tetragonal Ta2Mo3 (I4/mmm, No. 139) by r2SCAN => formation energy -0.20 eV/atom
cubic LaSn (Pm-3m, No. 221) by r2SCAN => formation energy -0.73 eV/atom
Heusler MnCo2Si (Fm-3m, No. 225) by r2SCAN => formation energy -0.52 eV/atom; vs measured: formation enthalpy -169.6 kJ/mol (powder, 298 K, high-temperature direct synthesis calorimetry)
tetragonal GdZn2Ge2 (I4/mmm, No. 139) by r2SCAN (remark: doubtful: it includes the strain energy of another functional's geometry) => formation energy -0.39 eV/atom
tetragonal UIrGa5 (P4/mmm, No. 123) by MS0 => formation energy -0.43 eV/atom
Co2Pt2Ni3 (R-3m) by r2SCAN => formation energy 0.02 eV/atom
Hf3RuC2N2 (R-3m) by PBEsol => formation energy -1.10 eV/atom
monoclinic C7H3F2P (P21/m, No. 11) by LDA (remark: doubtful: it includes the strain energy of another functional's geometry) => formation energy -0.13 eV/atom
CrMo2Mn6Si3 (C2/m) by rMS-RPBEl (remark: doubtful: it includes the strain energy of another functional's geometry) => formation energy -0.20 eV/atom
TaNb2WTe8 (Imm2) by r2SCAN-L (remark: doubtful: it includes the strain energy of another functional's geometry) => formation energy -0.36 eV/atom
monoclinic ZrPtNi3Pd (Cm, No. 8), Cm order with 33% unlike pairs by PET-OMat-S (machine-learned potential) => formation energy -0.46 eV/atom
Hf4CrFe3 (P4/mmm) by r2SCAN-L (remark: doubtful: it includes the strain energy of another functional's geometry) => formation energy -0.19 eV/atom
monoclinic ordered SnS0.4Se0.2Te0.4 (C2/m, No. 12) by PBEsol => formation energy -0.37 eV/atom
trigonal FeCoSe (P-3m1, No. 164) by SOGGA (remark: doubtful: it includes the strain energy of another functional's geometry) => formation energy 0.00 eV/atom
hexagonal Ti3Co2Au3 (P-62m, No. 189) by r2SCAN => formation energy -0.40 eV/atom
trigonal HfZrVSe6 (P312, No. 149) by PET-OMat-S (machine-learned potential) (remark: doubtful: it includes the strain energy of another functional's geometry) => formation energy -1.08 eV/atom
monoclinic Li3SbO4 (C2/m, No. 12) by r2SCAN => formation energy -2.07 eV/atom
LaYMn2Al6 (Fm-3m) by LDA => formation energy -0.32 eV/atom
tetragonal Ca2TiO4 (I4/mmm, No. 139) by r2SCAN => formation energy -3.38 eV/atom
rhombohedral Cs3MoO3H3 (R3, No. 146) by r2SCAN => formation energy -1.29 eV/atom
HfRhCuZn (I-4m2) by PET-OMat-S (machine-learned potential) => formation energy -0.44 eV/atom
monoclinic SbAs3Se6 (P21/m, No. 11) by LDA (remark: doubtful: it includes the strain energy of another functional's geometry) => formation energy -0.12 eV/atom
hexagonal Ni5Si (P-62m, No. 189) by PET-OMat-S (machine-learned potential) => formation energy -0.26 eV/atom
tetragonal ScNiGa5 (P4/mmm, No. 123) by optB86b-vdW => formation energy -0.46 eV/atom
Sc4AlC2Pb (P-6m2) by HSE06 => formation energy -0.68 eV/atom
tetragonal MnInAl2 (I4/mmm, No. 139) by HSE06 (remark: doubtful) => formation energy 0.05 eV/atom
Ti2VPd12 (I4/m) by PBEsol => formation energy -0.40 eV/atom
hexagonal ZnPbTi4N2 (P-6m2, No. 187) by HSE06 (remark: doubtful: it includes the strain energy of another functional's geometry) => formation energy -1.01 eV/atom
rhombohedral CAl4Cl6O (R3m, No. 160) by SevenNet-0+D3(BJ) (machine-learned potential) => formation energy -0.94 eV/atom
orthorhombic AlZrSc5Sn (Amm2, No. 38) by PBEsol => formation energy -0.37 eV/atom
orthorhombic PbSnMgTe3 (Imm2, No. 44) by r2SCAN => formation energy -0.56 eV/atom
hexagonal GaBr2I (P63/mmc, No. 194) by PBEsol (remark: doubtful: it relaxed to a cell whose proportions differ from the given one's by over 8%) => formation energy -0.43 eV/atom